Within PBE+U, FeNiSiO4 [Pnma] is found to have a magnetic moment of 0.00 Bohr magnetons per atom.
beta-V$_2$Mn$_2$O$_7$ (+2.4% uniaxial strain parallel to [010]) was studied in DFT (PBEsol), where its magnetic moment equals 0.91 Bohr magnetons per atom.
Within DFT (PBEsol), NiBaS$_2$ [P4/nmm, #129] is found to have a density of states N(E) averaged over approximately E$_F$ ± 0.2 eV of 0.503 states/eV per atom.
In the lab, InN (zincblende, F-43m) at ambient pressure shows a band gap of 0.61 eV (direct). Within r2SCAN+D3(BJ), InN [F-43m] (at 4.5 GPa) is found to have a theoretical electronic band gap of 0.00 eV.
Experimentally, Mo (Im-3m) has a plasma energy of 7.46 eV (Drude fit by eye to infrared optical constants). Experimentally, Mo (Im-3m) has a product of resistivity and mean free path of 7.7 10⁻¹⁶ Ω m² (film, 295 K, by Fuchs' model, Fuchs-Sondheimer fit of resistivity against thickness). Within revPBE, Mo [Im-3m] is found to have a density of states N(E) averaged over approximately E$_F$ ± 0.2 eV of 0.632 states/eV per atom, an average Fermi velocity of 7.805 10⁵ m/s, an unscreened plasma energy averaged over polarisation directions of 8.503 eV and a ρ$_{0λ}$ averaged over transport directions of 6.136 10⁻¹⁶ Ω m².
Within DFT (PBE), Sn2GeC [P3m1] (remark: without LO-TO splitting) is found to have a highest-frequency Γ mode without LO–TO splitting of 500 cm^-1.
Within PET-MAD-S 1.6 (machine-learned potential), Ti3AlSi2 [P63/mmc] is found to have a VRH shear modulus G of 38.70 GPa, a VRH-averaged elastic modulus E of 103.9 GPa, an elastic stiffness constant C$_{11}$ of 127.2 GPa, an elastic stiffness constant C$_{12}$ of 100.7 GPa, an elastic stiffness constant C$_{13}$ of 95.07 GPa and an elastic stiffness constant C$_{33}$ of 160.0 GPa.
Sn$_2$ZnCaLi$_4$ [R$\bar{3}$m, #166] was studied in MACE-MPA-0 (machine-learned potential), where its VRH shear modulus G equals 10.17 GPa, its VRH-averaged elastic modulus E equals 27.14 GPa, its elastic stiffness constant C$_{11}$ equals 64.47 GPa, its elastic stiffness constant C$_{12}$ equals 10.51 GPa, its elastic stiffness constant C$_{13}$ equals 9.92 GPa and its elastic stiffness constant C$_{33}$ equals 55.50 GPa.
Within HSE03, Hf$_2$SrBaO$_6$ [R3m, #160] is found to have a theoretical E$_g$ (direct) of 5.111 eV.
Within PET-OMAD-S (machine-learned potential), Sr6CN2Se [P4/mmm] is found to have a lowest optical phonon frequency at Γ (imaginary shown as negative) of -159.5 cm^-1.
As measured, Si3N4 (amorphous) has a band gap of 5.0 eV (approximate value). Within HSE06@PBE, willemite-II Si$_3$N$_4$ is found to have a theoretical electronic band gap of 5.54 eV.
Within PBE+D3(BJ), BiAlO$_3$ [R$\bar{3}$, #148] (+2.4% (0001) biaxial strain) (remark: without LO-TO splitting) is found to have a highest-frequency Γ mode without LO–TO splitting of 675 cm^-1.
TiSiO$_4$ [F$\bar{4}$3m, #216] (+1.5% (001) biaxial strain, out-of-plane dimension fixed) was studied in LAK, where its theoretical electronic band gap equals 4.40 eV.
Within DFT (PBEsol), PbSiGe$_2$ [P$\bar{4}$m2, #115] (-1% uniaxial strain parallel to [110]) is found to have a mean lateral strain ε$_{lat}$ of 0.341 %.
Within MACE-MPA-0 (machine-learned potential), Fe7Co [P2/m] (+0.8% biaxial strain in the (100) plane) is found to have an E(ε) − E(0) of 1.972 meV per atom and a direction-averaged in-plane stress σ$_{ip}$ (positive for tension) of 3.314 GPa.
Sr2TiSnO6 [Fm-3m] (-2.4% uniaxial strain along [110]) was studied in PET-OMat-S (machine-learned potential), where its E(ε) − E(0) equals 5.433 meV per atom and its uniaxial stress (+ tensile, − compressive) equals -5.581 GPa.